Calculated properties

Crystal  Symmetry  System  Method  Remark  Electron affinity [eV]  measured
rock salt PbTe  Fm-3m  (110) facet, 11.6 Å thick layer  WC  -  4.3  PbTe (cubic, Fm-3m): electron affinity 4.6 eV (298 K)
SrPbZrTiO6  I-4  (100) surface, 8.6 Å film  PBE  -  3.3  -
HfZrO4  Pmmn  (100) surface, 5.4 Å film  PBE  -  2.3  -
LaTi2TaO8  I-4m2  (100) facet, 10.6 Å thick layer  PBE  -  4.0  -
AlBNP  P3m1  (11-20) facet, 11.1 Å thick layer  HSE06@PBE  -  3.1  -
GeO2  -  film with its surfaces parallel to the (101) planes, ~7 Å thick, outermost O replaced by Se  LDA  -  4.8  -
wurtzite InP  P63mc  (10-10) facet, 10.7 Å thick layer  PBE  -  3.9  InP (zincblende, F-43m): electron affinity 4.35 eV (300 K)
HfSnO4  Cmmm  (100) facet, 13.4 Å thick layer  LDA  -  6.3  -
beta-GaAlO3  -  (100) facet, 5.8 Å thick layer  PBE  -  3.7  -
4H-Ge  P63/mmc  (0001) facet, H-terminated 19.7 Å slab  PBEsol  -  4.2  -
Ga2AlAsSb2  Imm2  (010) facet, 8.5 Å thick layer  WC  -  3.9  -
barite-type BaSeO4  -  (100) facet, 9.2 Å thick layer  LAK  -  1.8  -
GeSi2N4  P21/m  (010) surface, 5.9 Å film  PBEsol  -  4.6  -
Mg2SnO4  Pbam  (010) facet, 14.7 Å thick layer  PBE0@PBE  -  3.0  -
ordered AlP0.4As0.6  Cm  (010) facet, 5.9 Å thick layer  HSE03  -  5.0  -
ordered Si0.5Sn0.5  F-43m  (110) facet, H-terminated 8.6 Å slab  HSE06@PBE  -  3.2  -
ordered Ga0.75Al0.25As0.5P0.5  Cm  (010) facet, 7.9 Å thick layer  r²SCAN  -  4.1  -
GaBN2  P3m1  (11-20) surface, 8.6 Å film  r2SCAN+rVV10  -  3.0  -
MoSeTe  -  2D sheet  PBEsol  doubtful  3.4  -
wurtzite ZnTe  P63mc  (11-20) facet, 6.5 Å thick layer  PBE  -  3.4  ZnTe (F-43m): electron affinity 3.53 eV
TiO2  -  film with its surfaces parallel to the (001) planes, ~9 Å thick, outermost O replaced by Se  HSE06  -  4.6  -
1T-PtSe2  P-3m1  sheet, 2 layers  LDA  -  4.9  -
brucite-type H2ZnO2  -  2D sheet, number of layers: 2  r2SCAN+D3(BJ)-ATM  -  1.0  -
SrAgSeF  P4/nmm  (100) facet, 10.5 Å thick layer  PBEsol  -  3.2  -